Simulation summary

Ag2Pd5Pt in P2/m, no. 10 was studied in EAM (force field), where its volume equals 15.2 Å3/atom.
AuIr2Ta in Immm, no. 71 was studied in MACE-MPA-0 (machine-learned potential), where its volume equals 15.7 Å3/atom.
AgCu2PS4 in Pmn21, no. 31 ((001) in-plane biaxial strain of +1.6%) was studied in r²SCAN, where its volume equals 18.9 Å3/atom.
Mg4STe3 in P3m1, no. 156 was studied in PBEsol+U, where its volume equals 30.4 Å3/atom.
AcBaIO2 in I4mm, no. 107 was studied in MACE-MPA-0 (machine-learned potential), where its volume equals 28.0 Å3/atom.
Within MS-PBEl, CoGaMn2 in F-43m, no. 216 ((111) in-plane biaxial strain of +2.4%) is found to have a volume of 13.2 Å3/atom.
Cu2LaMg in P63/mmc, no. 194 was studied in r²SCAN, where its volume equals 20.9 Å3/atom.
Within HSE06+D3, C2H6Zn in P21/c, no. 14 (remark: doubtful: two programs disagree under rVV10) is found to have a volume of 10.0 Å3/atom.
AgAuPt2 in P2/m, no. 10 was studied in EAM (force field), where its volume equals 15.6 Å3/atom.
Pd5Sn in C2/m, no. 12 was studied in GGA-PBEsol, where its volume equals 15.3 Å3/atom.
C4NbRuW2 in Cmm2, no. 35 was studied in mBEEF, where its volume equals 10.3 Å3/atom.
Within PET-OMat-S (machine-learned potential), CGaNbSc2 in P4/mmm, no. 123 is found to have a volume of 17.1 Å3/atom.
Cd2SSe in P3m1, no. 156 was studied in r²SCAN, where its volume equals 27.2 Å3/atom.
Al3LaPd2 in P6/mmm, no. 191 was studied in PET-OMAD-S (machine-learned potential), where its volume equals 18.2 Å3/atom. In the lab, it shows a volume of 18.51 Å³/atom (diffraction).
Within r2SCAN+D4, wurtz-stannite AgCd2GaSe4 in Pmn21, no. 31 is found to have a volume of 26.5 Å3/atom.
Within r²SCAN, BGaN2 in Pmc21, no. 26 is found to have a volume of 8.4 Å3/atom.
Within r2SCAN+rVV10, VIr2Ni2 in C2/m is found to have a volume of 12.4 Å3/atom.
RbK2I3 in P-3m1 was studied in GGA-PBEsol, where its volume equals 44.8 Å3/atom.
zinc telluride (ZnTe) in F-43m, no. 216 (at p = 2 GPa) was studied in AFQMC, where its volume equals 27.4 Å3/atom. When ZnTe (F-43m) at ambient pressure is measured, the volume is 28.22 Å³/atom (diffraction).
Within PET-OMAD-S (machine-learned potential), HfSnO4 in I-4m2 is found to have a volume of 13.9 Å3/atom.
Within vdW-DF-C09, Au2CuLa in I4/mmm, no. 139 is found to have a volume of 20.1 Å3/atom.
Within rVV10, ClH2Se in P1, no. 1 (at p = 8 GPa) is found to have a volume of 13.8 Å3/atom.
InN6Y5 in P2/m, no. 10 was studied in r²SCAN, where its volume equals 14.3 Å3/atom.
Within r²SCAN, Ni5Pt in P-6m2, no. 187 ((0001) in-plane biaxial strain of -1.5%) is found to have a volume of 11.5 Å3/atom.
Within optB88-vdW, hexagonal lanthana (-1.5% [11-20] uniaxial strain) is found to have a volume of 16.5 Å3/atom. In experiments on unstrained La2O3 (Ia-3), the volume is 18.62 Å³/atom (diffraction).
Within r²SCAN, HfPtPdCu in I-4m2 (+1.6% biaxial strain in the (001) plane) is found to have a volume of 15.6 Å3/atom.
MnNa2O2 in P-3m1, no. 164 was studied in r²SCAN, where its volume equals 14.7 Å3/atom.
Within MACE-MPA-0 (machine-learned potential), TiNbMo3 in R3m is found to have a volume of 16.3 Å3/atom.
O8SiSn3 in R-3, no. 148 was studied in GGA-PBEsol, where its volume equals 10.1 Å3/atom.
Within MS-B86bl, Co4Si4TaZr in Cmmm, no. 65 ((001) in-plane biaxial strain of -1.6%) is found to have a volume of 12.6 Å3/atom.
Within r2SCAN+SOC, AlHf2Si2 in Immm, no. 71 is found to have a volume of 16.6 Å3/atom.
CaF6In in Fm-3m, no. 225 was studied in r²SCAN, where its volume equals 20.0 Å3/atom.